Calculated properties

Crystal; Space group; Case; Theory; Result; experiment
HfZrN2; P-6m2; +2.4% equibiaxial strain in (0001); PBE; "lattice constant a 3.247 angstrom; cell length c 5.418 angstrom; mass density 9.991 g cm⁻³; average distance from each atom to its closest neighbor 2.307 angstrom; d_min(Hf–first shell) 2.301 angstrom; d_max from Hf to its first coordination shell 2.301 angstrom"; -
Mn3ZnSSe3; Pm; -; PBE; "lattice constant a 6.705 angstrom; b 4.108 angstrom; cell length c 7.098 angstrom; mass density 4.240 g cm⁻³; average distance from each atom to its closest neighbor 2.469 angstrom; β (conventional cell) 90.20 deg"; -
VNbAl6; C2/m; at 8 GPa; PBEsol; "lattice constant a 9.060 angstrom; b 3.716 angstrom; cell length c 7.425 angstrom; mass density 4.453 g cm⁻³; average distance from each atom to its closest neighbor 2.610 angstrom; mean distance d_avg of the 12 nearest atoms from the V site 2.707 angstrom"; -
SnSiO4; Pc; -; r2SCAN; "lattice constant a 5.237 angstrom; b 5.304 angstrom; cell length c 9.076 angstrom; mass density 3.400 g cm⁻³; average distance from each atom to its closest neighbor 1.677 angstrom; β (conventional cell) 125.2 deg"; -
TaMoS3Te; P3m1; -; PBE+D3(BJ); "lattice constant a 3.313 angstrom; cell length c 12.33 angstrom; mass density 7.097 g cm⁻³; average distance from each atom to its closest neighbor 2.488 angstrom"; -
ZrTiO4; P-4m2; -; PBE; "lattice constant a 3.510 angstrom; cell length c 5.270 angstrom; mass density 5.195 g cm⁻³; average distance from each atom to its closest neighbor 1.987 angstrom"; ZrTiO4 (orthorhombic, Pbcn): density 5.15 g/cm³ (theoretical density from unit cell)
orthorhombic NiSi; Pnma; -; PBEsol; "lattice constant a 5.082 angstrom; b 3.376 angstrom; cell length c 5.506 angstrom; mass density 6.103 g cm⁻³; average distance from each atom to its closest neighbor 2.264 angstrom; minimum distance from Ni to any other atom 2.264 angstrom"; a = 5.182, b = 3.334, c = 5.619 Å (powder X-ray diffraction, on the paper's own axes), density 5.86 g/cm³ (B31 (MnP type))
Al2SeS; R3m; ordered, space group R3m, 33% unlike pairs; PBE+D3(BJ); "lattice constant a 3.637 angstrom; cell length c 47.96 angstrom; mass density 2.993 g cm⁻³; average distance from each atom to its closest neighbor 2.382 angstrom"; -
SnSi7Ge8; Cm; +2.4% equibiaxial strain in (100); PBE; "lattice constant a 13.20 angstrom; b 4.105 angstrom; cell length c 14.24 angstrom; mass density 3.923 g cm⁻³; average distance from each atom to its closest neighbor 2.450 angstrom; d_min(Ge–first shell) 2.404 angstrom"; -
TiSeTe; P-3m1; +2% equibiaxial strain in (0001); PBE+D3(BJ); "lattice constant a 3.636 angstrom; cell length c 12.58 angstrom; mass density 5.866 g cm⁻³; average distance from each atom to its closest neighbor 2.637 angstrom; d_min(Te–first shell) 2.807 angstrom; d_max from Te to its first coordination shell 2.807 angstrom"; unstrained TiSeTe (CdI2 type, P-3m1): density 5.79 g/cm³ (X-ray diffraction)
Zn2TeSe; P-6m2; under 3 GPa pressure; PBEsol; "lattice constant a 4.147 angstrom; cell length c 20.69 angstrom; mass density 5.452 g cm⁻³; average distance from each atom to its closest neighbor 2.445 angstrom; average Zn-site bond length (first coordination sphere) 2.507 angstrom"; -
Pb3SnRu2O9; P4/mmm; +4.5% biaxial strain in the (001) plane; PBEsol; "lattice constant a 4.162 angstrom; cell length c 11.44 angstrom; mass density 9.106 g cm⁻³; average distance from each atom to its closest neighbor 2.131 angstrom; d_min(O–first shell) 1.804 angstrom; d_max from O to its first coordination shell 2.082 angstrom"; -
Sc2Ga2Al3N7; Cm; -3.6% equibiaxial strain in (001); PBEsol; "lattice constant a 9.045 angstrom; b 4.147 angstrom; cell length c 6.868 angstrom; mass density 5.327 g cm⁻³; average distance from each atom to its closest neighbor 1.986 angstrom; d_min(Sc–first shell) 2.074 angstrom"; -
Rh5B4; P6_3/mmc; uniaxial strain ε = -0.5% along [11-20]; r2SCAN; "lattice constant a 3.319 angstrom; cell length c 20.39 angstrom; mass density 9.551 g cm⁻³; average distance from each atom to its closest neighbor 2.121 angstrom; d_min(Rh–first shell) 2.068 angstrom; d_max from Rh to its first coordination shell 2.297 angstrom"; unstrained Rh5B4 (hexagonal, P63/mmc): a = 3.306, c = 20.394 Å, density 9.6 g/cm³ (theoretical density)
Sc2AlGaO6; Cm; +2.4% equibiaxial strain in (010); PBE; "lattice constant a 12.24 angstrom; b 3.055 angstrom; cell length c 6.562 angstrom; mass density 3.996 g cm⁻³; average distance from each atom to its closest neighbor 1.958 angstrom; d_min(Ga–first shell) 1.868 angstrom"; -
Si3H; P-3m1; -2% equibiaxial strain in (0001); rev-vdW-DF2; "lattice constant a 3.776 angstrom; cell length c 11.41 angstrom; mass density 2.010 g cm⁻³; average distance from each atom to its closest neighbor 1.915 angstrom; d_min(Si–first shell) 1.504 angstrom; d_max from Si to its first coordination shell 2.367 angstrom"; -
PtCu6; R-3m; under 10 GPa pressure; r2SCAN; "lattice constant a 2.576 angstrom; cell length c 42.68 angstrom; mass density 11.71 g cm⁻³; average distance from each atom to its closest neighbor 2.482 angstrom; d_min(Cu–first shell) 2.464 angstrom; d_max from Cu to its first coordination shell 2.643 angstrom"; -
SnSi3O8; C2/m; -1% equibiaxial strain in (010); PBEsol; "lattice constant a 8.490 angstrom; b 5.716 angstrom; cell length c 4.315 angstrom; mass density 5.251 g cm⁻³; average distance from each atom to its closest neighbor 1.802 angstrom; d_min(O–first shell) 1.763 angstrom"; -
Ag2CuIn3Sn2; Pm; -; PBE; "lattice constant a 5.677 angstrom; b 4.461 angstrom; cell length c 7.410 angstrom; mass density 7.622 g cm⁻³; average distance from each atom to its closest neighbor 2.761 angstrom; β (conventional cell) 91.40 deg"; -
CsNbO3; Amm2; -; PBE; "lattice constant a 3.653 angstrom; b 7.209 angstrom; cell length c 7.332 angstrom; mass density 4.710 g cm⁻³; average distance from each atom to its closest neighbor 2.091 angstrom; minimum distance from Nb to any other atom 1.792 angstrom"; -
InGaP2; P3m1; -1.5% biaxial strain in the (0001) plane; PBEsol; "lattice constant a 3.927 angstrom; cell length c 13.29 angstrom; mass density 4.612 g cm⁻³; average distance from each atom to its closest neighbor 2.407 angstrom; d_min(In–first shell) 2.475 angstrom; d_max from In to its first coordination shell 2.539 angstrom"; -
TaWMo2N2; P2_1/m; -; PBEsol; "lattice constant a 6.089 angstrom; b 3.045 angstrom; cell length c 7.745 angstrom; mass density 13.52 g cm⁻³; average distance from each atom to its closest neighbor 2.139 angstrom; β (conventional cell) 90.04 deg"; -
ScAlN2; P-3m1; -; PBE; "lattice constant a 3.046 angstrom; cell length c 14.93 angstrom; mass density 4.149 g cm⁻³; average distance from each atom to its closest neighbor 2.143 angstrom; minimum distance from Al to any other atom 2.090 angstrom"; -
HfWTi2O8; Imm2; uniaxial strain ε = -1.6% along [010]; r2SCAN; "lattice constant a 6.579 angstrom; b 6.569 angstrom; cell length c 6.171 angstrom; mass density 7.297 g cm⁻³; average distance from each atom to its closest neighbor 1.976 angstrom; d_min(Ti–first shell) 1.972 angstrom"; -